CrCs2H6Li in P-3m1, trigonal (spins alternating (0001) planes) was studied in SOGGA, where its highest spin magnetic moment among all atomic sites equals 2.861 Bohr magnetons and its energy referenced to the state obtained from a ferromagnetic (FM) initial guess equals 0.31 meV per Cr atom. Within DFT-PBEsol, CdFeHf2 in P4/mmm, tetragonal is found to have a theoretical bandgap energy of 0.00 eV. Within PBEsol+D3(BJ), thortveitite-type In2Ge2O7 in C2/m (+4.5% shear strain between [001] and [010]) is found to have an orientationally averaged effective hole mass (harmonic average) of 1.200 mₑ. Ta8W in I4/mmm, tetragonal (+1.8% shear strain between [100] and [001]) was studied in EAM (force field), where its E_strained − E_unstrained equals 1.612 meV per atom and its shearing stress (τ) equals 1.621 GPa. Within vdW-DF2, La3Li2Sn2 in Immm, orthorhombic (+2.4% biaxial strain in the (001) plane) is found to have a DOS near E_F (about ±0.2 eV) of 0.990 states/eV per atom. Within DFT-r2SCAN, Co2Mg3Mn in P4/mmm, tetragonal is found to have a DOS near E_F (about ±0.2 eV) of 0.384 states/eV per atom, a spin polarization near the Fermi level of -15.28 %, a Voigt–Reuss–Hill shear modulus of 39.07 GPa, a VRH-averaged elastic modulus E of 97.92 GPa, an elastic tensor component C11 of 92.25 GPa and an elastic tensor component C12 of 69.92 GPa. LaLu2TaO7 in Cmcm (+0.75% biaxial strain in the (001) plane) was studied in DFT-r2SCAN, where its median optical transition energy equals 9.107 eV, its E_strained − E_unstrained equals 1.226 meV per atom and its mean biaxial stress (tension positive) equals 2.340 GPa. Within rev-vdW-DF2, Al3Ga5SSe7 in P3m1, trigonal (at 1.5 GPa) is found to have a V/N of 23.5 A^3/atom. Within DFT-r2SCAN, antifluorite ORb2 is found to have a bulk modulus B_0 of 28 GPa. Within evGW@r2SCAN, Ag2O3 in Fdd2, orthorhombic is found to have a theoretical bandgap energy of 1.56 eV. Within DFT-PBEsol, AlMo4Ru5 in P4/mmm, tetragonal is found to have a V/N of 14.1 A^3/atom. Within DFT (LDA), N in P6_3/mmc, hexagonal is found to have a m_e* of 1.49 mₑ. Ir3Pd5 in C2/c, monoclinic was studied in DFT-PBEsol, where its DOS near E_F (about ±0.4 eV) equals 1.447 states/eV per atom and its relative energy vs. the P4/mmm polymorph equals 10.20 meV per atom. Within SCAN, Al2Mg2O5 in P6_3/mmc, hexagonal is found to have a m_e* of 0.36 mₑ. Within PBEsol+U+D3(BJ), Li2GeO3 in Cc is found to have a theoretical minimum direct band gap of 3.575 eV. Experimentally, Li2GeO3 (Cmc21) has an optical gap of 6.0 eV. wolframite-type MgMoO4 was studied in DFT-PBEsol, where its m_e* equals 1.80 mₑ.